{"formula": "CdGaAsSe", "sg": "P3m1", "xc": "r2SCAN meta-GGA", "V/N [Å3/atom]": 25.5}
{"formula": "gallium sulfide GaS", "sg": "Pnma", "xc": "r2SCAN meta-GGA", "V/N [Å3/atom]": 22.6, "experiment": "GaS (P63/mmc): volume 21.57 Å³/atom (diffraction)"}
{"formula": "YSi3", "sg": "I4/mmm", "xc": "r2SCAN meta-GGA", "V/N [Å3/atom]": 17.7}
{"formula": "Mo2O3(PO4)2", "sg": "Fmm2", "xc": "r2SCAN meta-GGA", "V/N [Å3/atom]": 13.7, "experiment": "Mo2O3(PO4)2 (Pnma): volume 13.79 Å³/atom (diffraction)"}
{"formula": "magnesium tin tungsten oxide MgSn2WO6", "sg": "R3", "xc": "r2SCAN meta-GGA", "V/N [Å3/atom]": 16.5}
{"formula": "RbK3O", "sg": "P63/mmc", "xc": "DFT (PBEsol)", "V/N [Å3/atom]": 52.3}
{"formula": "LiCu2Si3P3S3", "sg": "P3_1", "xc": "r²SCAN+rVV10", "V/N [Å3/atom]": 17.8}
{"formula": "ZnBe3Se4", "sg": "I-42m", "xc": "r²SCAN+rVV10", "V/N [Å3/atom]": 18.3}
{"formula": "TiNbO3N", "sg": "Imm2", "xc": "r2SCAN meta-GGA", "V/N [Å3/atom]": 12.3}
{"formula": "yttrium zirconium sulfide Y2ZrS5", "sg": "Pnma", "xc": "r²SCAN+rVV10", "V/N [Å3/atom]": 20.2}
{"formula": "barium bismuth oxide Ba3Bi4O12", "sg": "Im-3m", "xc": "r²SCAN+rVV10", "V/N [Å3/atom]": 16.3}
{"formula": "platinum indium arsenide Pt3InAs", "sg": "P-6m2", "xc": "r²SCAN+rVV10", "V/N [Å3/atom]": 17.8}